PET-OMAD-S (machine-learned potential) run on tungsten ruthenium silicide (WRu₂Si) (space group P4/mmm, tetragonal) finished: bulk modulus B = 288 GPa
r²SCAN+SOC run on ZnTl2SnAs4 (space group I-42m) finished: volume = 27.7 Å3/atom
r²SCAN+SOC run on ordered CuAlSe₀.₅S₁.₅ (space group C2, monoclinic) finished: volume = 19.1 Å3/atom
DFT (r2SCAN) run on scandium iron selenide (Sc₅FeSe₆) (space group P3̄1m, trigonal) (remark: not the ground state) finished: electronic DOS in a window of about ±0.4 eV centered on the Fermi energy = 0.596 states/eV per atom, near-EF spin polarization = -23.64 %, arithmetic mean of the Voigt and Reuss shear moduli = 40.71 GPa, Hill Young's modulus EH = 102.6 GPa, elastic stiffness constant C11 = 105.8 GPa, elastic stiffness constant C12 = 24.27 GPa
DFT (r2SCAN) run on barium ruthenium rhodium silicide (Ba₂RuRhSi₂) (space group P4̄m2, tetragonal) (remark: doubtful: it relaxed to a cell whose proportions differ from the given one's by over 8%) finished: elastic stiffness constant C33 = 18.28 GPa, elastic stiffness constant C44 = 5.13 GPa, Poisson's ratio (Hill) = 0.233, vL (polycrystal) = 3.206 km/s, isotropic aggregate VS = 1.891 km/s, elastic Debye temperature θD = 203.2 K
DFT (PBEsol) run on magnesium oxide (MgO) (space group P4₂/mnm, tetragonal) finished: frequency of the lowest Γ-point optical mode (negative values denote imaginary frequencies) = 103.2 cm⁻¹
DFT (r2SCAN) run on InB₅P₃Sb₃ (space group P3m1, trigonal) finished: mass per unit volume = 5.054 g cm⁻³, average nearest-neighbor distance ⟨dNN⟩ = 2.102 angstrom, lattice constant a = 3.374 angstrom, c-axis lattice parameter = 20.89 angstrom, mean bond length between the B site and its 4 nearest neighbours = 2.105 angstrom
HISS run on V₂AlC MAX phase (space group P6₃/mmc, hexagonal), uniaxial strain ∥ [11̄00]: +4.5% (remark: without LO-TO splitting) finished: maximum zone-center phonon frequency (no LO-TO splitting) = 730 cm⁻¹
MACE-MPA-0 (machine-learned potential) run on Ti-Co-Ga compound Ti₃Co₂Ga (space group P4/mmm, tetragonal) finished: formation energy = -0.40 eV atom⁻¹
hybrid DFT (HSE06) run on Cu₂CdGeSSe₃ (space group Cm, monoclinic), pressure: 4 GPa finished: volume = 21.3 Å3/atom
r²SCAN+SOC run on titanium gallium silicide (TiGaSi) (space group Cmcm, orthorhombic) finished: electronic DOS in a window of about ±0.2 eV centered on the Fermi energy = 0.488 states/eV per atom
DFT (PBEsol) run on barium hafnium zirconium oxide (Ba₃Hf₂ZrO₉) (space group Cmmm, orthorhombic) finished: electron effective mass m* = 0.48 m_e
PBEsol+SOC run on platinum palladium silver silicide (PtPdAgSi) (space group P4mm, tetragonal) finished: calculated bandgap energy = 0.00 eV
PET-OMat-S (machine-learned potential) run on ordered Ba₀.₅Ca₁.₅Zn (space group P4mm, tetragonal) finished: formation energy = -0.15 eV atom⁻¹
DFT (r2SCAN) run on L10 CoPt, uniaxial strain ∥ [001]: -1% finished: lattice constant a = 2.682 angstrom, c-axis lattice parameter = 3.693 angstrom, mass per unit volume = 15.88 g cm⁻³, average nearest-neighbor distance ⟨dNN⟩ = 2.647 angstrom, minimum first-shell distance around Pt = 2.647 angstrom, maximum distance from Pt to its first-shell neighbors = 2.682 angstrom; vs expt.: unstrained CoPt (P4/mmm): a = 2.691, c = 3.684 Å (diffraction); unstrained CoPt (phase not stated): density = 15.74 g/cm³ (annealed, partially ordered)
DFT (PBEsol) run on gold aluminum selenide (AuAlSe₂) (space group P4₂/m, tetragonal) (remark: doubtful: two programs disagree under PBEsol) finished: volume = 27.2 Å3/atom